crystal, space group, system, theory, remark, incompressibility [GPa], observed
MgZnS2, P4/mmm, -, SevenNet-0 (machine-learned potential), -, 75, -
Ir3NiSi4, R3, -, MACE-MPA-0 (machine-learned potential), -, 250, -
molybdenum diboride, P6/mmm, in the VB2 lattice, r²SCAN, -, 500, "MoB2 (P6/mmm): bulk modulus = 317 GPa (powder, synchrotron XRD in a diamond anvil cell to 32.1 GPa)"
Bi5SbSe6, P3m1, -, SevenNet-0+D3(BJ) (machine-learned potential), -, 42, -
Ga2AlPAs2, I-4m2, -, optB88-vdW, -, 66, -
InAlO3, R-3c, -, SevenNet-l3i5 (machine-learned potential), -, 171, -
Rb4Br3Cl, Pm-3m, -, GGA-PBE, -, 12, -
Ag2NbBaSb4, P4mm, -, PET-OMAD-S (machine-learned potential), -, 59, -
Mg2FeRhNi4C2, I4/mmm, -, PET-OMat-S (machine-learned potential), -, 177, -
Pb4S2SeTe, Cmmm, -, GGA-PBE, -, 47, -
Al3LuO6, R3, -, SevenNet-l3i5 (machine-learned potential), -, 191, -
hafnium(IV) sulfide, P-3m1, in the HfSe2 lattice, optB88-vdW, -, 15, unstrained HfS2 (P-3m1): bulk modulus = 31.9 GPa
VTi2C3, Immm, -, PET-OMAD-S (machine-learned potential), -, 245, -
BiNa6SbO8, P2, -, SevenNet-0 (machine-learned potential), -, 63, -
ordered MgSe0.4Te0.6, R3m, -, PET-MAD-S 1.6 (machine-learned potential), -, 39, -
wurtzite Si0.5Ge0.5, -, -, Tersoff (force field), -, 86, -
Ir2RhTa, P4/mmm, -, SevenNet-0 (machine-learned potential), -, 307, -
Ga5AlAs3Sb3, R3, -, PET-OMat-S (machine-learned potential), -, 49, -
ordered TiNCl0.5Br0.5, Pmm2, -, PBE+D3(BJ), -, 47, -
OsMg4N4, P-43m, -, PET-OMat-S (machine-learned potential), -, 128, -
Sn2PdAg5, Pm, -, PET-OMat-S (machine-learned potential), -, 81, -
rock-salt cadmium(II) selenide, -, -, GGA-PBEsol, -, 72, "bulk modulus = 74 GPa (6-coordinate, high-pressure phase)"
AlCuCoW, Pmm2, -, EAM (force field), doubtful: it relaxed to a cell whose proportions differ from the given one's by over 8%, 157, -
ordered CsO3I0.5Br0.5, Cm, -, GGA-PBEsol, -, 21, -